Calculations on Sc$_5$AsO$_4$ (Immm) with PBEsol yield a Debye temperature derived from elastic moduli of 571.6 K.
Calculations on BaCrO$_4$ (barium chromate) (I4$_1$/a) (uniaxially strained by -0.5% along [100]) with PBEsol yield an electron effective mass of 3.35 mₑ.
Calculations on Cd3ZnSSe3 (P3m1) with PBE0-1/3 yield a calculated lowest direct band-gap energy E$_{dir}$ of 2.797 eV.
Calculations on C$_4$H$_{10}$N$_4$O$_2$ (P2$_1$/c) (+5.4% shear, axes [010] and [001]) with rVV10 yield a strain energy of 0.664 meV per atom and a shearing stress of 0.487 GPa.
Calculations on CuV$_3$N (Pm-3m) (at the lattice parameters of Co$_3$CuN) with PET-OMat-S (machine-learned potential) yield a bulk modulus B$_0$ of 380 GPa.
With r2SCAN, we obtain for Mo4AlSn (I422) a second-order elastic constant C$_{33}$ of 303.6 GPa, a second-order elastic constant C$_{44}$ of 69.11 GPa and a ν (Hill average) of 0.395.
Calculations on Pd$_3$PtFe$_2$Re$_4$ (P4mm) with PET-OMat-S (machine-learned potential) yield an atomic volume of 14.5 Å³/atom.
With PBEsol, we obtain for V2WMn2 (R-3m) an atomic volume of 12.4 Å³/atom.
Calculations on Cu$_2$Ta$_3$ (I4/mmm) with MACE-MPA-0 (machine-learned potential) yield a softest optical mode frequency at q = 0 (negative if unstable) of 79.86 cm-1.
With HSE06, we obtain for Si$_3$Ge$_5$ (R3m) (+1.5% (0001) biaxial strain) a calculated lowest direct band-gap energy E$_{dir}$ of 0.939 eV, a strain energy of 5.650 meV per atom and a mean in-plane stress (negative in compression) of 2.875 GPa.
With r2SCAN, we obtain for Lu$_3$C$_2$ (P-3m1) (at the lattice parameters of Sc$_3$C$_2$) a bulk modulus B$_0$ of 109 GPa.
Calculations on BiSr$_2$SbO$_4$BrCl (Pm) with TPSS yield a calculated bandgap energy of 3.58 eV.
With r2SCAN+D3(BJ), we obtain for Ti$_3$S$_4$Te$_2$ (P3m1) a formation energy of -1.33 eV/atom.
With PBEsol+DMFT, we obtain for CuAu$_3$Co (C2/c) (remark: not the ground state) a largest local d moment surviving at long times in the paramagnet of 1.769 μ_B and an instantaneous d-shell moment (maximum over sites) of 1.915 μ_B.
With r2SCAN, we obtain for D022 Pd$_3$Ta (uniaxially strained by +0.8% along [100]) a DOS near E$_F$ (about ±0.2 eV) of 0.343 states/eV per atom, a mean Fermi velocity ⟨v$_F$⟩ of 5.528 10⁵ m/s, a strain energy of 0.468 meV per atom and a uniaxial stress (tension positive) of 1.248 GPa.
Calculations on C$_{10}$HgMn$_2$O$_{10}$ (P-1) (at 4.5 GPa) with rev-vdW-DF2 (remark: doubtful) yield an electron effective mass of 2.81 mₑ.
As measured, GaS (P63/mmc) at ambient pressure has a volume of 21.57 Å³/atom (diffraction). Calculations on GaS (R-3m) (at 1 GPa) with r2SCAN+D3(BJ) yield an atomic volume of 20.9 Å³/atom.
With rVV10, we obtain for C$_2$H$_7$N$_3$O$_2$ (P-1) a calculated lowest direct band-gap energy E$_{dir}$ of 3.501 eV.
With PET-OMat-S (machine-learned potential), we obtain for CuMo$_2$Al$_3$ (P4/mmm) a shear modulus (VRH average) of 50.81 GPa, a Hill-averaged Young's modulus of 135.2 GPa, a second-order elastic constant C$_{11}$ of 166.9 GPa, a second-order elastic constant C$_{12}$ of 119.9 GPa, a second-order elastic constant C$_{13}$ of 99.41 GPa and a second-order elastic constant C$_{33}$ of 235.0 GPa.
Calculations on monoclinic PbPtO4 (P2/m) with SevenNet-l3i5 (machine-learned potential) yield a softest optical mode frequency at q = 0 (negative if unstable) of 92.72 cm-1.
Calculations on HoTeH (P-6m2) with PBEsol (remark: not the ground state) yield a formation energy of -1.14 eV/atom.
Calculations on Ni$_2$PdCu$_3$Fe$_6$ (P4/mmm) with SCAN+rVV10 yield a DOS near E$_F$ (about ±0.4 eV) of 0.606 states/eV per atom, a spin polarization near the Fermi level of -55.22 % and a largest local magnetic moment (spin contribution) of 2.944 μ_B.
With AM05, we obtain for CoAl$_7$MoW$_2$ (Cm) a DOS near E$_F$ (about ±0.4 eV) of 0.579 states/eV per atom.
With SevenNet-l3i5 (machine-learned potential), we obtain for Ni7Ge (P-6m2) (remark: without LO-TO splitting) a highest Γ-point phonon frequency of 289 cm-1.